Simulation summary

| compound | space group | case | functional | remark | result | expt. |
|---|---|---|---|---|---|---|
| rhombohedral Cd₃ZnS₃Te | #160 | - | Stillinger-Weber (force field) | - | volume 26 Å³/atom | - |
| Pt3Se4Te2 | P3m1 | at 1 GPa | HSE06+D3(BJ) | - | computed band gap 0.0 eV | - |
| orthorhombic La₄Se₃O₄ | #38 | -2.4% biaxial strain parallel to (010), zero out-of-plane strain | HSE06 | - | computed band gap 1.9 eV | unstrained La4Se3O4 (Amm2): band gap 1.89 eV (diffuse reflectance) |
| tetragonal NbPt₂ | #139 | - | r2SCAN | - | density 16.47 g/cm³; mean distance to the nearest neighbour 2.749 Å; lattice constant a 3.400 Å; lattice constant c 8.425 Å; mean distance from the Nb site to its 10 nearest neighbours 2.782 Å | - |
| trigonal Rb₂LiAlF₆ | #164 | biaxially strained by -2% in the (112̄0) plane | HSE06 | - | computed smallest direct gap 9.319 eV; energy relative to the unstrained cell 2.623 meV/atom; mean in-plane stress, positive in tension -1.442 GPa | - |
| rhombohedral InAl₄P₃As₂ | #160 | under 3 GPa pressure | r2SCAN+D3(BJ) | - | mean electronic relative permittivity 7.988; long-wavelength refractive index (mean over directions) 2.826; birefringence (extraordinary less ordinary index) 0.023 | - |
| cubic Rh₂CuGe | #225 | - | PBEsol+DMFT | - | largest lasting moment of a d shell in the paramagnet 0.053 μB; largest instantaneous moment of a d shell 1.164 μB; mass enhancement of the quasiparticles 1.129 | - |
| Bi2O2Te | I4/mmm | -0.8% biaxial strain in the (001) plane | HSE06 | - | computed smallest direct gap 1.794 eV; energy relative to the unstrained cell 1.568 meV/atom; mean in-plane stress, positive in tension -1.544 GPa | - |
| monoclinic RbNaMgO₂ | #15 | - | MACE-MPA-0 (machine-learned potential) | without LO-TO splitting | highest zone-center phonon 518 cm-1 | - |
| RbKAuAs | Amm2 | - | HSE06 | - | computed smallest direct gap 1.520 eV | - |
| Zr6NiIn2 | P-62m | - | OFR2 | - | formation energy -0.3 eV/atom | - |
| tetragonal CdTi₂Mo | #123 | - | PET-OMat-S (machine-learned potential) | - | lowest optical phonon at the zone centre (negative if imaginary) 116.0 cm⁻¹ | - |
| rhombohedral Mo₂GaC | #160 | - | r2SCAN | - | resistivity from phonons at 300 K (in the basal plane) 14.27 μΩ cm; resistivity from phonons at 300 K (along c) 42.05 μΩ cm; electron-phonon coupling constant λ 0.388; electrons' mean free path at 300 K 6.404 nm | - |
| Pb2Sn2CdTe5 | P3m1 | - | BLYP | - | electron effective mass 0.20 m_e | - |
| trigonal SnTaAsO₆ | #149 | - | HSE06 | - | computed band gap 2.7 eV | - |
| orthorhombic TiTa₂Mo₃ | #35 | - | r2SCAN | - | lattice constant a 3.180 Å; lattice constant b 4.594 Å; lattice constant c 13.59 Å; density 11.67 g/cm³; mean distance to the nearest neighbour 2.720 Å | - |
| rhombohedral La₂CoSi | #160 | - | PBEsol | without LO-TO splitting | highest zone-center phonon 346 cm-1 | - |
| monoclinic InGaAl₂P₃As | #8 | - | r2SCAN+rVV10 | doubtful: it includes the strain energy of another functional's geometry | formation energy -0.5 eV/atom | - |
| Ir4Cu5Pd | P2/m | - | AM05 | doubtful: it includes the strain energy of another functional's geometry | energy of mixing from Ir2Pd3 and Ir2Cu3 in the R-3m structure -31.80 meV/atom | - |
| tetragonal In₃GaAs₄ | #115 | using the In₃GaSb₄ cell parameters | PET-OMAD-S (machine-learned potential) | - | lowest optical phonon at the zone centre (negative if imaginary) 46.35 cm⁻¹ | - |
| LuH2S2Cl | P21/m | - | r2SCAN+rVV10 | - | formation energy -1.3 eV/atom | - |
| hexagonal BP | #187 | - | GLLB-SC | - | computed band gap 1.2 eV | BP (sphalerite): band gap 2.1 eV (298 K, approximate) |
| CdHg2S2Se | Cmc21 | - | r2SCAN | - | volume 27 Å³/atom | - |
| BaLa2ZnSe5 | I4/mcm | on the lattice of BaLa2ZnS5 | PBEsol | - | lowest optical phonon at the zone centre (negative if imaginary) 57.59 cm⁻¹ | - |
| monoclinic SrOCl | #12 | - | MN15-L | doubtful | hole mass (harmonic mean over directions) 5.620 m_e | - |
| trigonal Sr₂CaO₃ | #164 | - | r2SCAN | - | computed smallest direct gap 3.996 eV | - |
| Ni2GaAl | P4/mmm | - | revTPSS | - | formation energy -0.6 eV/atom | - |
| cubic TaGe | #225 | - | MS2 | - | density of states within about 0.2 eV of the Fermi level 0.601 states/eV per atom; mean Fermi velocity 6.105 10⁵ m/s | - |
| orthorhombic TiRh₂ | #65 | - | HSE06 | - | volume 14 Å³/atom | - |
| monoclinic Cs₂Al₂P₂S | #12 | +2% biaxial strain parallel to (001), zero out-of-plane strain | HSE06 | - | computed smallest direct gap 2.792 eV; energy relative to the unstrained cell 5.971 meV/atom; mean in-plane stress, positive in tension 1.625 GPa | - |
| MgZnO2 | Pmmn | at 8 GPa | PET-OMat-S (machine-learned potential) | - | volume 9 Å³/atom | - |
| hexagonal PbGe₅ | #186 | - | r2SCAN+SOC | doubtful: it includes the strain energy of another functional's geometry | formation energy 0.2 eV/atom | - |